Computed values

DFT-PBEsol run on TiWSi2 [Pmc21], +1% biaxial strain parallel to (001) finished: average volume per atom = 14 Å³ per atom
r²SCANh run on zinc-blende ZnS [F-43m] finished: theoretical band gap = 3.5 eV; vs measured: band gap = 3.7 eV (sphalerite, 0 K)
HSE06+D3(BJ)-ATM run on Na5In3O4 [Cm] finished: theoretical band gap = 0.0 eV
DFT-PBE run on Ti2CaBaO6 [P4mm] finished: density = 4.765 g/cc, average nearest-neighbor distance = 2.039 Å, lattice parameter along the a axis = 3.916 Å, average Ca-site bond length (12 nearest neighbors) = 2.796 Å
GFN1-xTB (tight binding) run on Al4GaP5 [Cm], under biaxial strain of +2% in the (001) plane, other dimensions fixed finished: strain energy Es = 8.206 meV/atom, avg. in-plane stress (+ = tension) = 2.941 GPa
LDA (VWN) run on ScLaO3 [P3m1] finished: hole conductivity effective mass (directional harmonic mean) = 1.996 m0
MACE-MPA-0 (machine-learned potential) run on NbTaScLaO8 [P2] finished: E_f = -3.3 eV/atom
DFT-PBE run on MgGeO3 [R32], +0.8% biaxial strain parallel to (11-20) (remark: doubtful) finished: hole conductivity effective mass (directional harmonic mean) = 2.450 m0
DFT (LDA) run on MgZnCl4 [C2/m] (remark: doubtful) finished: hole conductivity effective mass (directional harmonic mean) = 1.287 m0
r²SCAN+D3(BJ) run on PaOBr3 [C2/m] finished: average volume per atom = 29 Å³ per atom; vs measured: volume = 27.98 Å³/atom (diffraction)
DFT-PBEsol run on GaNaTe2, 2D sheet (remark: doubtful) finished: electronic DOS in a window of about ±0.2 eV centered on the Fermi energy = 0.302 states/eV per atom
DFT-r2SCAN run on NaKH2S2 [Pm] finished: lowest zone-center optical phonon frequency (negative if imaginary) = 58.36 cm^-1, average high-frequency dielectric constant = 2.879, n_avg (long-wavelength limit, mean over directions) = 1.697